crystal	space group	case	measured	method	calculated band gap [eV]
MnP-type VS	-	+1% (001) biaxial strain, out-of-plane dimension fixed	-	PBEsol+DMFT	0.00
spinel MgTi₂O₄	-	+1% equibiaxial strain in (110)	-	r²SCAN	0.00
monoclinic ordered Ba₂Mg₀.₅Zn₁.₅Al	#8	-	-	HSE	0.00
triclinic Mn₃HgTe₄	#1	uniaxial strain ε = -1.5% along [010]	-	HSE	1.95
B1 AlN	-	under +1.2% shear between [110] and [001]	unstrained AlN (hexagonal, P63mc): band gap 6.0 eV	TASK	6.47
fluorite CdF₂	#225	-	band gap 7.8 eV (an indirect gap, at an unstated temperature)	GW (G0W0 from HSE06)	6.45
rhombohedral Li₃MoO₃F₃	#146	external pressure of 4.5 GPa	-	DD-r2SCANH	7.55
1T-SnS₂	-	-	band gap 2.17 eV	DD-RSH-CAM	2.53
orthorhombic Sn₃ZnO₄	#38	-1% equibiaxial strain in (001)	-	MS0	0.74
GeBiSe3	R-3	-	-	optB88-vdW	0.32
monoclinic AgAl₅	#10	-	-	HSE	0.00
Cd8S6TeSe	Pm	-	-	GW (G0W0 from r2SCAN)	1.93